Calculated properties

1. LiCaBr3Cl2 (space group #46): HSEsol (remark: without LO-TO splitting) top optical phonon 384 cm⁻¹
2. Zn(NH2)F (space group #107): DFT (r2SCAN) (remark: without LO-TO splitting) top optical phonon 3548 cm⁻¹
3. Si16C17 (space group P31m): DFT (r2SCAN) (remark: without LO-TO splitting) top optical phonon 976 cm⁻¹
4. Bi2O3 (space group Pa-3): DFT (r2SCAN) (remark: without LO-TO splitting) top optical phonon 633 cm⁻¹
5. Mg4BeSi10O25 (space group #13): DFT (r2SCAN) (remark: without LO-TO splitting) top optical phonon 1226 cm⁻¹
6. LiThAgAs2 (space group P3m1): HSEsol (remark: without LO-TO splitting) top optical phonon 355 cm⁻¹
7. Rb3LuGe2O7 (space group #194): r2SCANh (remark: without LO-TO splitting) top optical phonon 932 cm⁻¹
8. BiCoO(PO4) (space group P21/c): r2SCAN+U (remark: without LO-TO splitting) top optical phonon 1106 cm⁻¹
9. CeHf3Zr4O16 (space group I-4m2): DFT (r2SCAN) (remark: without LO-TO splitting) top optical phonon 732 cm⁻¹
10. pseudobrookite-type MgTi2O5: DFT (r2SCAN) (remark: without LO-TO splitting) top optical phonon 751 cm⁻¹ [measured: highest zone-centre phonon 784 cm⁻¹ (at room temperature, by Raman spectroscopy, on a powder)]
11. V3SbO10 (space group P4/n): r2SCAN+rVV10 (remark: without LO-TO splitting) top optical phonon 968 cm⁻¹
12. CsRb3Hf4Ge3O16 (space group #1): r2SCANh (remark: without LO-TO splitting) top optical phonon 861 cm⁻¹
13. Na3Sm4BiRh5Ta3O24 (space group #11): DFT (r2SCAN) (remark: without LO-TO splitting) top optical phonon 924 cm⁻¹
14. CaGdTiMoO6 (space group P21): r2SCAN+U (remark: without LO-TO splitting) top optical phonon 732 cm⁻¹
15. Na3TaSeS3 (space group #161): r2SCAN+rVV10 (remark: without LO-TO splitting) top optical phonon 443 cm⁻¹
16. Sr3Lu4O9 (space group P2/m): r2SCAN0 (remark: without LO-TO splitting) top optical phonon 553 cm⁻¹
17. Pb3MgS4 (space group #217): DFT (r2SCAN) (remark: without LO-TO splitting) top optical phonon 258 cm⁻¹
18. V2Mo3O14 (space group #33): r2SCAN+U (remark: without LO-TO splitting) top optical phonon 1031 cm⁻¹
19. PbTa2O6 (space group R-3m): r2SCANh (remark: without LO-TO splitting) top optical phonon 946 cm⁻¹
20. Cs3Sc(PO4)2 (space group #164): DFT (r2SCAN) (remark: without LO-TO splitting) top optical phonon 1093 cm⁻¹
21. Rh2WO6 (space group #136): r2SCAN+U (remark: without LO-TO splitting) top optical phonon 829 cm⁻¹
22. Ba2InUS6 (space group #14): DFT (r2SCAN) (remark: without LO-TO splitting) top optical phonon 341 cm⁻¹
23. BeGaAsTe (space group #33): r2SCAN+rVV10 (remark: without LO-TO splitting) top optical phonon 550 cm⁻¹
24. Na14Cu7Ti5Sn2O28 (space group #12): r2SCAN+U (remark: without LO-TO splitting) top optical phonon 659 cm⁻¹